First-principles data

formula  space group  system  measured  method  remark  result
orthorhombic As<sub>2</sub>GaIn<sub>4</sub>Sb<sub>3</sub>(100) slab  Imm2  thickness t = 4.4 Å  -  LDA  -  electron affinity 4.14 eV
cubic Ir<sub>3</sub>Rh(111) slab  Pm-3m  thickness t = 8.8 Å  -  PBEsol  -  work function 5.52 eV
chalcopyrite magnesium silicon phosphide  I-42d  -  band gap 2.34 eV (chalcopyrite, UV-vis-NIR transmittance)  r²SCAN  -  calculated widest gap near the Fermi level 1.613 eV; calculated gap between filled and empty levels 1.613 eV
trigonal MgO<sub>3</sub>Zn<sub>2</sub>(11-20) slab  P-3m1  thickness t = 6.0 Å  -  HSE06  -  ionization energy 5.84 eV
SrIrIn2Ga2  Pmma  (001) surface, 14.5 Å film  -  PBEsol  -  work function 3.14 eV
trigonal Po<sub>3</sub>Ra<sub>2</sub>Sr(10-10) slab  P-3m1  thickness t = 8.7 Å  -  HISS  -  electron affinity 2.98 eV
triclinic Hf<sub>3</sub>N<sub>8</sub>Zr<sub>5</sub>  P-1  -  -  HISS  -  density of states within about 0.4 eV of the Fermi level 0.253 states/eV per atom
Au5Zn2  C2/c  (001) surface, 7.3 Å film  -  r2SCAN+D3(BJ)-ATM  doubtful: it includes the strain energy of another functional's geometry  surface energy 1.07 J/m2
hexagonal AlPtTh(10-10) slab  P-62m  thickness t = 6.2 Å  -  r²SCAN  -  density of states within about 0.2 eV of the Fermi level 0.932 states/eV per atom
NiCu2Sn4  C2/m  (010) surface, 8.2 Å film  -  r²SCAN  -  work function 4.56 eV
cubic AsF<sub>6</sub>NaRb<sub>2</sub>  Fm-3m  neutral Na antisite on the Rb site, cell size N<sub>atoms</sub> = 40  -  PBEsol  -  mean outward shift of the defect site's first shell of neighbours -0.139 Å; largest shift of a host atom 0.679 Å
Sn2WMo2S10  P1  neutral S vacancy (site 3 of 6), 30-atom cell, from the pure elements  -  r2SCAN+rVV10  -  formation energy 1.45 eV
orthorhombic AlInS<sub>3</sub>  Cmc2<sub>1</sub>  -  -  rVV10  -  mean electron effective mass 0.24 m_e
orthorhombic In<sub>5</sub>La<sub>6</sub>Zn(010) slab  Cmmm  thickness t = 16.4 Å  -  AM05  doubtful: the cells may differ in a second way, such as a distortion that only some of them made, so their differences needn't come from the stated change  work function 2.39 eV
rhombohedral CaO<sub>8</sub>Ti<sub>4</sub>  R-3m  neutral Ti vacancy defect (site 1 of 2), vs. pure elements, 26 atoms/cell  -  r²SCAN  -  formation energy 7.63 eV
hexagonal Au<sub>3</sub>Ga<sub>6</sub>Sr<sub>2</sub>(10-10) slab  P-62m  thickness t = 6.8 Å  -  HISS  -  calculated band gap 0.00 eV
alpha-MgCl2  R-3m  sheet, 2 layers  -  rev-vdW-DF2  -  cleavage energy 0.20 J/m2
tetragonal Fe<sub>2</sub>MnNi<sub>3</sub>(101) slab  P4/nmm  thickness t = 9.9 Å  -  PBEsol  -  mean distance to the nearest neighbour 2.427 Å; distance between the film's outermost nuclei 9.289 Å; shortest distance between two atoms 2.354 Å
Sr2Au4InGa3  P-4m2  neutral Au interstitial, 30-atom cell, from the pure elements  -  WC  doubtful: it includes the strain energy of another functional's geometry  formation energy 0.84 eV
rhombohedral SnTe<sub>8</sub>Ti<sub>4</sub>  R-3m  neutral C at an interstitial site, vs. pure elements, 26 atoms/cell  -  PBEsol  -  formation energy 1.35 eV
monoclinic Cu<sub>5</sub>Pd<sub>7</sub>  C2/m  -  -  PBEsol  -  volume 13.3 Å³/atom
hexagonal FeSn<sub>2</sub>Y<sub>6</sub>  P-62m  -  -  PBEsol+SOC  -  net magnetic moment 0.04 μB/atom
β′-Mg<sub>9</sub>Si<sub>5</sub>  -  -  -  PBEsol+D3  -  density of states within about 0.4 eV of the Fermi level 0.128 states/eV per atom
Hf2Se3  P21/m  neutral Se vacancy (5-fold site), 30-atom cell, Se-rich  -  r²SCAN  -  formation energy 4.40 eV